DFT results

[r2SCAN] Hf3ScTi4P4 in I4mm: volume per atom = 16.1 Å^3/atom
[r2SCAN] hafnium tin lead arsenide (Hf4SnPbAs6) in I-42m, on the lattice of Hf4PbGeAs6 (remark: without LO-TO splitting): highest Γ-point phonon frequency = 248 cm⁻¹
[PBEsol] Rh-Ti compound RhTi3 in Pm-3m: D(E) averaged from about 0.2 eV below to about 0.2 eV above E_F = 1.799 states/eV per atom, ⟨v_F⟩ = 2.594 10⁵ m/s
[PBEsol] Eu2O2Se in P-3m1: lattice constant a = 3.867 Å, cell length c = 6.935 Å, density = 7.672 g/cm^3, average nearest-neighbor distance = 2.444 Å, d_min(Eu–first shell) = 2.301 Å, longest Eu bond length in the first coordination shell = 2.324 Å; vs lab value: a = 3.902 Å (single crystal, 100 K, single-crystal X-ray diffraction)
[PBEsol] Mg2AgGaTe4 in I-42m (remark: doubtful): static k value = 10.2
[B3LYP] CN in Pnnm, -1% uniaxial strain along [010]: min. optical phonon freq. at Γ (imag. as negative) = 281.7 cm⁻¹
[PET-MAD-S 1.6+D3(BJ) (machine-learned potential)] Cd2Mg3ZnS2Se4 in P1: heat of formation = -1.18 eV/atom
[HSE06+D3(BJ)] TiSn2Te6 in P-31m: elastic stiffness c44 = 6.17 GPa, Voigt-Reuss-Hill Poisson ratio ν_VRH = 0.392
[rev-vdW-DF2] Heusler Ru2MnGa in Fm-3m (remark: not the ground state): volume per atom = 13.2 Å^3/atom
[HISS] Ba4CuAuO4Cl2 in C2/m: volume per atom = 25.3 Å^3/atom
[HSE06] Pd-Al-Sn compound Pd9AlSn2 in P-3m1: theoretical energy gap = 0.00 eV
[HSE06] cesium aluminum silicide (CsAlSi) in P-6m2 (remark: without LO-TO splitting): highest Γ-point phonon frequency = 437 cm⁻¹